1. tetragonal PtS: optB86b-vdW cell volume per atom 19 Å^3/atom [expt.: volume 18.36 Å³/atom (diffraction)]
2. orthorhombic Pt₂W (space group Immm), biaxial ε∥ = +2%, (001) plane: EAM (force field) cell volume per atom 16 Å^3/atom
3. monoclinic ordered Mo₀.₇₅W₀.₂₅O₃ (space group Cm), biaxial ε∥ = -1.2%, (001) plane: PET-MAD-S 1.6 (machine-learned potential) cell volume per atom 14 Å^3/atom
4. rhombohedral Sr₃GeN₃ (space group R-3): optB88-vdW cell volume per atom 19 Å^3/atom
5. cubic NbGaO₄ (space group F-43m): SCAN+rVV10 cell volume per atom 25 Å^3/atom [expt.: NbGaO4 (C2): volume 12.59 Å³/atom (diffraction)]
6. orthorhombic MgCa₃O₄ (space group Cmmm): BEEF-vdW cell volume per atom 13 Å^3/atom
7. W2ZnO4 (space group Fd-3m), -1.5% biaxial strain in the (111) plane: HSE06 cell volume per atom 11 Å^3/atom
8. CsSrH2F (space group P4/mmm), at 1.5 GPa: HSE06 cell volume per atom 21 Å^3/atom
9. hexagonal BiSrLi (space group P6₃/mmc): r2SCAN cell volume per atom 30 Å^3/atom
10. cubic PbSiO₃ (space group Pm-3m): B3PW91 cell volume per atom 10 Å^3/atom [expt.: PbSiO3 (P2/c): volume 14.79 Å³/atom (diffraction)]
11. orthorhombic Sc₂SSe₂ (space group Immm): mBEEF cell volume per atom 24 Å^3/atom
12. orthorhombic Ga₄Ca₂Sr (space group Immm), biaxial ε∥ = +2.4%, (001) plane: r2SCAN cell volume per atom 27 Å^3/atom
13. tetragonal Ga₂Ru₂YC (space group P4/mmm): r2SCAN cell volume per atom 15 Å^3/atom
14. monoclinic GaCu₂Ca₂ (space group C2/m): r²SCAN+D4+SOC cell volume per atom 20 Å^3/atom
15. In5Al2As5P2 (space group R3m): LDA cell volume per atom 25 Å^3/atom
16. 1T-PdSe2 (space group P-3m1), -1% uniaxial strain along [0001]: r2SCAN cell volume per atom 20 Å^3/atom [expt.: unstrained PdSe2 (Pbca): volume 21.20 Å³/atom (diffraction)]